DFT results

compound & space group & case & theory & remark & result & expt. \\
\hline
actinium aluminum nitride (AcAlN$_2$) & P2$_1$/c & - & r2SCAN+rVV10 & - & calculated band gap 2.31 eV & - \\
NaBaSb & Pnma & - & DFT-HSE06 & - & calculated band gap 1.38 eV & - \\
Hf$_3$Rh$_4$HgCd intermetallic & I4mm & - & r2SCAN+rVV10 & - & density 13.37 g/cm³; energy above competing phases 32 meV/atom; cohesive energy 5.76 eV/atom; states at Fermi level 0.46 per eV per atom & - \\
RaAuBi & P-6m2 & - & DFT-r2SCAN & - & net magnetic moment 0.00 μB/atom & - \\
BaSb$_2$F$_{12}$ & P$\bar{1}$ & - & DFT-HSE06 & - & calculated least direct gap 7.38 eV; calculated band gap with spin-orbit coupling 7.39 eV & - \\
Be-doped (10^16.87 cm⁻³) GaAs alloyed with 5% GaP and grown at 720 °C with an anion share of 0.4 & - & - & HSE (33% exact exchange) defect and phase energies in mass action & - & supersaturation -1.04 eV & - \\
20 um 2H-SiC with 3E15/cm3 doping & - & - & Quantum ESPRESSO (PBE) & - & breakdown voltage 1940 V; holes' ionisation threshold 3.59 eV & - \\
1:1:1 H/I/OCH$_3$-terminated Si(111) surface (ε = −1.5%) & - & - & DFT-PBEsol & - & grafting energy -0.379 eV per site & - \\
gallium tin sulfide (Ga$_2$SnS$_5$) & Imm2 & (010) surface plane & HSE06, with the vacuum from r2SCAN+rVV10 & - & ionisation energy by HSE06 6.14 eV; electron affinity by HSE06 3.72 eV & - \\
γ-CuI & F-43m & - & r2SCAN+rVV10 & - & formation energy -0.17 eV/atom & formation enthalpy -67.8 kJ/mol (298.15 K) \\
LuRh$_2$B$_2$C & I4/mmm & - & DFT-r2SCAN & - & net magnetic moment 0.00 μB/atom & - \\
rhodium nickel germanide (Rh$_2$NiGe) & Fm$\bar{3}$m & - & DFT-r2SCAN & - & density 10.81 g/cm³; energy above competing phases 35 meV/atom; cohesive energy 5.17 eV/atom; states at Fermi level 1.15 per eV per atom & - \\
LaIrSn intermetallic & P$\bar{6}$2m & (11$\bar{2}$1) surface plane & PET-MAD & - & adsorption energy of whole CH4 by a learned potential, which relaxed the structures -0.43 eV; energy of CH4's fragments side by side by a learned potential, which relaxed the structures -0.06 eV & - \\
Zr$_5$Ga$_4$ intermetallic & P6$_3$/mcm & (11$\bar{2}$2) surface plane & DFT-r2SCAN & - & surface energy 1.68 J/m2 & - \\
2H-SnS2 & P-3m1 & - & r2SCAN+rVV10 & - & calculated least direct gap 2.20 eV & smallest direct gap 2.88 eV (optical measurement) \\
PdTlPb intermetallic & Fmmm & (113) surface plane & DFT-r2SCAN & - & work function 4.02 eV & - \\
Si: the Si(001) surface with 1 Br, 1 Cl and 2 H added, structure 657b43 & - & - & our DFT code (PBEsol) & - & energy from the start -1.58 eV & - \\
sodium hafnium fluoride (Na$_2$HfF$_6$) & C2/c & - & DFT-r2SCAN & - & net magnetic moment 0.00 μB/atom & - \\
spinel MgIn$_2$S$_4$ & - & - & DFT-r2SCAN & - & volume 22.5 Å³/atom & volume 21.80 Å³/atom (diffraction) \\
LaIrGe2 & Cmcm & - & DFT-r2SCAN & - & net magnetic moment 0.00 μB/atom & - \\
lanthanum zinc antimonide (LaZnSb$_2$) & P4/nmm & - & r2SCAN+rVV10 & - & density 7.11 g/cm³; energy above competing phases 64 meV/atom; cohesive energy 3.62 eV/atom; states at Fermi level 0.38 per eV per atom & - \\
(110)-oriented ordered RuGe$_{0.5}$Si$_{0.5}$ surface & Fm$\bar{3}$m & - & learned potential, on a structure that it relaxed and DFT didn't & - & adsorption energy of H by a learned potential, which relaxed the structure -0.21 eV; adsorption energy of CH3 by a learned potential, which relaxed the structure 0.74 eV; adsorption energy of H less that of CH3 by a learned potential, which relaxed the structure -0.95 eV & - \\
WS$_2$ with P impurities at 10^18.4 cm⁻³, grown at 650 °C under conditions corresponding to 0.3 on a scale from anion-poor (0) to anion-rich (1) & - & - & VASP (PBEsol) & an upper limit & log10 of the compensating charge per cm³ 12 & - \\
KNO2 & P21/c & - & r2SCAN+rVV10 & - & formation energy -1.03 eV/atom & KNO2 (rhombic): formation enthalpy -88.39 kcal/mol (298 K) \\